DFT results

With r2SCANh, we obtain for rock-salt NaH a lattice parameter along the a axis of 4.794 Å. Measurements on it find a = 4.879 Å (fcc).
Calculations on srebrodolskite (Ca2Fe2O5) with revPBE+D3 yield a lattice parameter along the a axis of 5.453 Å, a lattice parameter b of 14.740 Å and a c of 5.556 Å. Experiment gives it a = 5.426, c = 5.597 Å (powder, 295 K, X-ray Rietveld refinement, on the paper's own axes).
With DFT (r2SCAN), we obtain for pyrite-type SiP2 a lattice parameter along the a axis of 5.725 Å. In experiments on SiP2 (Pa-3), a = 5.705 Å (pyrite).
Calculations on neighborite (NaMgF3) with RPBE yield a lattice parameter along the a axis of 5.673 Å, a lattice parameter b of 7.927 Å and a c of 5.538 Å. In experiments on it, a = 5.482, b = 7.644, c = 5.338 Å (150 K, diffraction, on the paper's own axes).
With r2SCAN+rVV10, we obtain for AlB2-type NbB2 a lattice parameter along the a axis of 3.100 Å and a c of 3.315 Å. Experimentally, it has a = 3.111 Å (hexagonal).
Calculations on YNiAl2 (space group Cmcm) with r2SCANh yield a lattice parameter along the a axis of 4.017 Å, a lattice parameter b of 10.317 Å and a c of 6.817 Å.
With vdW-DF2, we obtain for zinc-blende ZnS (space group F-43m) a lattice parameter along the a axis of 5.575 Å. When ZnS (F-43m) is measured, a = 5.41 Å (cubic (c-ZnS)).
With DFT (r2SCAN), we obtain for β-Mg2Si a lattice parameter along the a axis of 6.338 Å. Experimentally, it has a = 6.39 Å (β, cubic, precipitate phase in Al-Mg-Si alloys).
Calculations on Cr2GaC (space group P6_3/mmc) with vdW-DF3-opt2 yield a lattice parameter along the a axis of 2.860 Å and a c of 12.410 Å. In the lab, it shows a = 2.88, c = 12.61 Å.
With HSE06+D3, we obtain for AuSe (space group C2/m) a lattice parameter along the a axis of 8.057 Å, a lattice parameter b of 3.665 Å, a c of 6.303 Å and a beta of 107.31 deg. In the lab, it shows a = 8.363 Å (powder X-ray diffraction, on the paper's own axes).
Calculations on HfB2O5 (space group P21/c) with rVV10 yield a lattice parameter along the a axis of 4.428 Å, a lattice parameter b of 6.981 Å, a c of 9.061 Å and a beta of 90.82 deg. Measurements on it find a = 4.384, b = 6.905, c = 8.973 Å (X-ray diffraction, on the paper's own axes).
With hybrid DFT (HSE06), we obtain for alpha-MgH2 (space group P4_2/mnm) a lattice parameter along the a axis of 4.488 Å and a c of 2.998 Å. When it is measured, a = 4.503, c = 3.012 Å (α, rutile type).
Calculations on kagome-staircase Ni3V2O8 with vdW-DF-cx yield a lattice parameter along the a axis of 5.832 Å, a lattice parameter b of 11.347 Å and a c of 8.144 Å. Measurements on Ni3V2O8 (Cmce) find a = 5.934, b = 11.383, c = 8.238 Å (299 K, diffraction, on the paper's own axes).
With r2SCAN+D4, we obtain for HoAu3 (space group Pmmn) a lattice parameter along the a axis of 4.976 Å, a lattice parameter b of 6.090 Å and a c of 5.086 Å. In experiments on it, a = 4.966, b = 6.06, c = 5.086 Å (diffraction, on the paper's own axes).
With RPBE, we obtain for CrCl2 (space group Pnnm) (remark: it relaxed far from the starting structure) a lattice parameter along the a axis of 7.322 Å, a lattice parameter b of 9.166 Å and a c of 3.425 Å. Experimentally, it has a = 5.974, b = 6.624, c = 3.488 Å (diffraction, on the paper's own axes).
Calculations on α′-NaV2O5 with hybrid DFT (HSE06) yield a lattice parameter along the a axis of 3.579 Å, a lattice parameter b of 11.216 Å and a c of 5.000 Å. When NaV2O5 (Pmmn) is measured, a = 11.316, b = 3.611, c = 4.797 Å (alpha' high-temperature orthorhombic, 300 K, X-ray diffraction, on the paper's own axes).
With optB86b-vdW, we obtain for spinel LiTi2O4 (space group Fd-3m) a lattice parameter along the a axis of 8.386 Å. In the lab, it shows a = 8.391 Å (diffraction).
Calculations on K2ZnSn2Se6 (space group P4/ncc) with RPBE (remark: it relaxed far from the starting structure) yield a lattice parameter along the a axis of 8.884 Å and a c of 20.235 Å. Experiment gives K2ZnSn2Se6 (P4/ncc) a = 8.151, c = 19.57 Å (293 K, diffraction).
With DFT-PBEsol, we obtain for K2Au2SnS4 (space group P-1) a lattice parameter along the a axis of 7.236 Å, a lattice parameter b of 8.195 Å, a c of 9.075 Å, a unit cell angle ∠(b, c) of 72.23 deg, a beta of 83.11 deg and an angle between the a and b axes of 69.17 deg.
With r2SCAN+D4, we obtain for TbB4 (space group P4/mbm) a lattice parameter along the a axis of 7.091 Å and a c of 4.011 Å. Experimentally, it has a = 7.118, c = 4.029 Å (tetragonal).
With vdW-DF-cx, we obtain for C15 NbCo2 (space group Fd-3m) a lattice parameter along the a axis of 6.655 Å. Measurements on NbCo2 (Fd-3m) find a = 6.75 Å (MgCu2 type (C15)).
With LAK, we obtain for AlI3 (space group P2_1/c) a lattice parameter along the a axis of 9.753 Å, a lattice parameter b of 6.193 Å, a c of 12.101 Å and a beta of 107.95 deg.
Calculations on KCu4AsS4 (space group P21) with DFT-PBEsol yield a lattice parameter along the a axis of 6.420 Å, a lattice parameter b of 6.310 Å, a c of 9.430 Å and a beta of 102.21 deg.
With DFT (LDA), we obtain for NaCl-type NdN a lattice parameter along the a axis of 5.073 Å. Measurements on it find a = 5.15 Å (NaCl type).